{"compound": "fcc ScH2", "method": "PBEsol", "electron-phonon coupling constant λ": 0.247, "electronic mean free path at room temperature [nm]": 11.54}
{"compound": "Ni2LaP2", "space_group": "I4/mmm", "method": "PBEsol", "electronic DOS in a window of about ±0.2 eV centered on the Fermi energy [states/eV per atom]": 0.367, "orientationally averaged unscreened plasma frequency [eV]": 4.051, "basal-plane Drude plasma energy ħω_p [eV]": 3.857, "c-axis Drude plasma frequency [eV]": 4.415, "orientationally averaged ρλ figure of merit [10⁻¹⁶ Ω m²]": 14.94, "in-plane ρλ product [10⁻¹⁶ Ω m²]": 16.58}
{"compound": "zinc-blende AlP", "space_group": "F-43m", "system": "+2% biaxial strain in the (001) plane, other dimensions held", "method": "r2SCAN", "E(ε) − E(0) [meV atom⁻¹]": 10.08, "mean in-plane normal stress in the tension-positive convention [GPa]": 3.791}
{"compound": "WC-type HfS", "space_group": "P-6m2", "method": "LDA", "min. optical phonon freq. at Γ (imag. as negative) [cm^-1]": 321.1}
{"compound": "SiGe", "space_group": "P-3m1", "system": "+3% biaxial strain in the (0001) plane", "method": "r2SCAN", "a [Å]": 4.024, "unit-cell edge length c [Å]": 6.411, "ρ_calc [g/cc]": 3.720, "mean nearest-neighbour distance [Å]": 2.422, "minimum first-shell distance around Si [Å]": 2.422, "longest Si bond length in the first coordination shell [Å]": 2.434}
{"compound": "ordered Sc0.5In0.5N", "space_group": "I-42d", "method": "LDA", "cell volume per atom [Å³ per atom]": 14.4}
{"compound": "L12 Al3Lu", "method": "PET-OMat-S (machine-learned potential)", "Voigt–Reuss–Hill shear modulus [GPa]": 62.57, "VRH Young's modulus [GPa]": 148.5, "single-crystal elastic constant C11 [GPa]": 162.4, "single-crystal elastic constant C12 [GPa]": 37.35, "single-crystal elastic constant C44 [GPa]": 62.59, "Poisson's ratio (Hill)": 0.187}
{"compound": "Be2C", "space_group": "Fm-3m", "system": "+0.8% biaxial strain in the (001) plane", "method": "PBEsol", "cell volume per atom [Å³ per atom]": 6.8, "observed": "unstrained Be2C (Fm-3m): volume = 6.77 Å³/atom (diffraction)"}
{"compound": "ordered Ga0.5Al0.5Sb", "space_group": "P-4m2", "method": "LDA", "calculated minimum direct band gap [eV]": 0.382}
{"compound": "zinc-blende ZnS", "space_group": "F-43m", "method": "PBEsol", "K0 [GPa]": 80, "observed": "bulk modulus = 77.1 GPa"}
{"compound": "CsCl-type CdLa", "space_group": "Pm-3m", "system": "at 1 GPa", "method": "PBEsol", "a [Å]": 3.835, "ρ_calc [g/cc]": 7.400, "mean nearest-neighbour distance [Å]": 3.321, "minimum first-shell distance around La [Å]": 3.321, "longest La bond length in the first coordination shell [Å]": 3.321, "dilatation ΔV/V [%]": -1.901, "observed": "CdLa (B2 (CsCl type), Pm-3m) at ambient pressure: a = 3.9 Å"}
{"compound": "B2 PdCu", "method": "PBEsol", "bulk resistivity at room temperature [micro-ohm cm]": 4.4, "observed": "resistivity = 5.48 μΩ cm (polycrystal, 295 K, resistometry)"}
{"compound": "AlTi2B6", "space_group": "R-3m", "method": "PBEsol", "enthalpy of formation [eV/atom]": -0.75}
{"compound": "hexagonal close-packed La", "system": "biaxial ε∥ = -2.25%, (10-10) plane", "method": "r2SCAN", "cell volume per atom [Å³ per atom]": 36.8, "observed": "unstrained La (Fm-3m): volume = 37.03 Å³/atom (diffraction)"}
{"compound": "fcc Na", "method": "PBE", "electronic DOS in a window of about ±0.2 eV centered on the Fermi energy [states/eV per atom]": 0.458, "average Fermi velocity [10⁵ m/s]": 10.65, "orientationally averaged unscreened plasma frequency [eV]": 6.047, "orientationally averaged ρλ figure of merit [10⁻¹⁶ Ω m²]": 13.94, "energy relative to the body-centred cubic (bcc) structure [meV atom⁻¹]": -3.97, "observed": "Na (Im-3m): plasma energy = 5.91 eV (from optical plasma edge, core polarisation neglected)"}
{"compound": "K", "space_group": "Fm-3m", "method": "PBEsol", "electron-phonon coupling constant λ": 0.112, "electronic mean free path at room temperature [nm]": 42.50, "observed": "K (Im-3m): electron–phonon coupling constant = 0.11 (point-contact (transport-like) lambda, free-electron model, point-contact spectroscopy)"}